First-principles data

LiGaTe₂ in I4/mcm, #140 / PET-MAD-S 1.6 (machine-learned potential) / volume 26.9 Å³/atom
Ag₅Mg₃ in C2/m, #12 / PBEsol / volume 17.3 Å³/atom
Ta₂Nb₂MoP₅ in P6̄m2, #187, -1.5% [112̄0] uniaxial strain / r2SCAN / volume 15.5 Å³/atom
In3Se4 in R-3m / r2SCAN+D3(BJ) / volume 25.2 Å³/atom
AlBNSb in P3m1 / r2SCAN+rVV10 / volume 14.9 Å³/atom
CsErS₂ in R3̄m, #166 / MACE-MPA-0 (machine-learned potential) / volume 28.9 Å³/atom
La₆TiNbBi₁₀ in P3̄1m, #162, -0.5% equibiaxial strain in (0001) / PBEsol / volume 28.5 Å³/atom
Ta₆FeAlGa in P6̄, #174, -0.5% [0001] uniaxial strain / r2SCAN / volume 16.5 Å³/atom
NiAu₇ in I4/mmm, #139 / HSE12s / volume 16.8 Å³/atom
CuAuSn₈ in C222, #21, +1.6% equibiaxial strain in (010) / SevenNet-l3i5 (machine-learned potential) / volume 25.8 Å³/atom
AgPS₂ in P4mm, #99 / PBEsol+D3 / volume 17.5 Å³/atom
Cu₆Sn in R3̄m, #166, +1.5% equibiaxial strain in (101̄0) / r2SCAN / volume 13.1 Å³/atom
ordered Zr₀.₈Ti₀.₂Mg in P4/mmm, #123, -1% equibiaxial strain in (001) / PET-OMAD-S (machine-learned potential) / volume 20.5 Å³/atom
Hg2Zn2S3Te in R3m, -1% biaxial strain in the (11-20) plane / PBEsol / volume 24.0 Å³/atom
MgPt₂Al in P4/mmm, #123, +0.5% [001] uniaxial strain / PET-OMAD-S (machine-learned potential) / volume 14.9 Å³/atom
AuCrS2 in P2/c / HSE06 (remark: not the ground state) / volume 18.9 Å³/atom [lab value: AuCrS2 (R3m): volume 18.78 Å³/atom (diffraction)]
Cs2PdS2 in Cmc21, -1.2% biaxial strain in the (100) plane / HSE06 / volume 29.7 Å³/atom
BaAg₂SiSe₂Te₂ in Fmm2, #42, +1% [001] uniaxial strain / r2SCAN / volume 29.4 Å³/atom
Ca2ZnNSb in P21/m, -1% biaxial strain in the (100) plane / PET-OMAD-S (machine-learned potential) / volume 21.0 Å³/atom
C₇H₅Br₂NO₂ in P1̄, #2, +2% [010] uniaxial strain / rVV10 / volume 12.1 Å³/atom [lab value: unstrained C7H5Br2NO2 (P-1): volume 12.35 Å³/atom (293 K, diffraction)]
Mo, -1.2% [001] uniaxial strain / PBEsol / volume 15.2 Å³/atom [lab value: unstrained Mo (Im-3m): volume 15.57 Å³/atom (diffraction)]
Hf₅CrMn₆ in Immm, #71 / r2SCAN (remark: doubtful) / volume 17.3 Å³/atom
Pd₃Si₄ in C2/m, #12, +1% equibiaxial strain in (100) / PBEsol / volume 15.6 Å³/atom
C₂H₉N₄Te₄P in Cc, #9 / rVV10 / volume 16.6 Å³/atom
Hf5WCo4 in P4/mmm / PET-OMat-S (machine-learned potential) / volume 16.3 Å³/atom
Cu3Ti-type Cu₃Sn / BEEF-vdW / volume 15.0 Å³/atom [lab value: volume 14.05 Å³/atom (diffraction)]
Sr2LuRuO6 in P4/mmm / r2SCAN (remark: not the ground state) / volume 13.8 Å³/atom [lab value: Sr2LuRuO6 (P21/c): volume 13.36 Å³/atom (diffraction)]
HfSnPtSe6 in R3, at 4 GPa / HSE06+D3 / volume 22.3 Å³/atom
CaBiSe2Br in C2/m / MACE-MPA-0 (machine-learned potential) / volume 31.4 Å³/atom
Mg4PdAg2 in R-3m / MACE-MPA-0 (machine-learned potential) / volume 19.7 Å³/atom
La₂RuAlO₆ in R3̄, #148 / MACE-MPA-0 (machine-learned potential) / volume 12.0 Å³/atom
In2B2NAs3 in Amm2 / HSE06 / volume 18.0 Å³/atom